First-principles data

Formula, Space group, System, lab value, Theory, Remark, Result
AuTh, "Cmcm, no. 63", "neutral Au-site vacancy (V_Au), Au-rich chemical potentials, 24 atoms per supercell, biaxial ε∥ = +1.5% in (001)", -, DFT-PBEsol, -, formation energy 2.2 eV
VMnP, P4/nmm, "(100) surface, 3.5 Å film", -, revPBE, doubtful, average DOS within approximately ±0.2 eV of the Fermi level 1.051 states/eV per atom; spin polarisation near the Fermi level -21.21 %; highest spin magnetic moment among all atomic sites 3.418 μB
Ca2O6PbTi, "I4/m, no. 87", -, -, DFT-PBEsol, -, cell length a 5.544 Å; unit-cell edge length c 8.088 Å; density ρ 5.762 g/cm³; mean distance to the closest neighbouring atom 2.059 Å; mean bond length at the Ca site for 8-fold coordination 2.607 Å
RuIr, -, "(110) film, about 8 Å thick ({100} on the underlying cubic axes), with Ag for the outermost Ir", -, DFT-PBEsol, -, work function φ 5.0 eV
(1 0 0) B11 AgZr surface, -, film thickness 6.9 Å, -, PET-OMat-S (machine-learned potential), -, surface energy 1.5 J/m²
(1 0 0) Al4Ba surface, "I4/mmm, no. 139", film thickness 9.1 Å, -, DFT-PBEsol, -, surface energy 0.9 J/m²
MgRuN2, R3m, "neutral H interstitial, 28-atom cell, from the pure elements", -, DFT-r2SCAN, -, formation energy -0.5 eV
AlB3N4, -, nanosheet, -, PBE+D3, -, electron affinity χ 1.5 eV
iron diboride, "Pnma, no. 62", -, -, DFT-PBEsol, -, formation energy from the elements -0.4 eV atom⁻¹
(1 1 0) bronze-phase titania surface, -, film thickness 3.6 Å, "TiO2 (P42/mnm): ionisation energy 7.67 eV (single crystal, (110) face, UPS work function plus XPS valence-band edge)", DFT-PBE, -, ionisation energy 7.4 eV
scheelite-type PbWO4, I41/a, "(001) surface, 11.6 Å film", -, HSE06@PBE, "doubtful: the step to a band edge, which was taken from another method's bands, may not hold here", ionisation energy 7.6 eV
rutile VO2, P42/mnm, "(100) surface, 11.3 Å film", -, DFT-PBEsol, -, average DOS within approximately ±0.2 eV of the Fermi level 0.472 states/eV per atom; spin polarisation near the Fermi level 79.63 %; highest spin magnetic moment among all atomic sites 0.975 μB
TiTa3C3, R3m, -, -, DFT-PBE, doubtful: it includes the strain energy of another functional's geometry, formation energy from the elements -0.7 eV atom⁻¹
(0 0 1) HfSe4V surface, "P2_1/c, no. 14", film thickness 11.9 Å, -, DFT-PBEsol, -, work function φ 5.1 eV
FeGa7Se8, "Cm, no. 8", middle dopant pair, -, PBE+D3(BJ), -, energy change ΔE on forming the pair from isolated defects 0.037 eV
C3Nb2Ti, "C2/m, no. 12", "Cl incorporated on the C sublattice (Cl_C) (site 1 of 2), 1/15 substitution", -, DFT-PBE, -, average DOS within approximately ±0.4 eV of the Fermi level 0.333 states/eV per atom
Al9Nb3Ti4, "P4/mmm, no. 123", -, -, DFT-PBEsol, -, average DOS within approximately ±0.4 eV of the Fermi level 0.641 states/eV per atom
iron rhodium, -, "(110)-oriented slab, around 11 angstroms thick, outermost iron swapped out for magnesium", -, DFT-PBEsol, -, average DOS within approximately ±0.2 eV of the Fermi level 0.644 states/eV per atom; spin polarisation near the Fermi level -35.04 %; highest spin magnetic moment among all atomic sites 3.235 μB
Pb3S2Se, P-3m1, -, -, PET-OMat-S (machine-learned potential), -, bulk modulus B0 48 GPa
Ca4Hf3SnO12, P-1, -, -, SevenNet-l3i5+D3(BJ) (machine-learned potential), -, average volume per atom 13 Å^3/atom
CoSn2, I4/mcm, -, -, RPBE, -, average DOS within approximately ±0.4 eV of the Fermi level 0.543 states/eV per atom
Sb2SeTe2, "R3m, no. 160", "nanosheet, 3-layer-thick film", "bulk Sb2SeTe2 (R-3m): band gap 0.34 eV (296 K, optical transmission)", PBE0@PBE, -, calculated lowest direct band-gap energy E_dir 0.657 eV
CdI2-type rhodium ditelluride, -, -, -, DFT-PBEsol, -, formation energy from the elements -0.4 eV atom⁻¹
(0 1 0) monoclinic technetium(IV) oxide surface, -, film thickness 4.8 Å, -, revPBE, -, surface energy 1.3 J/m²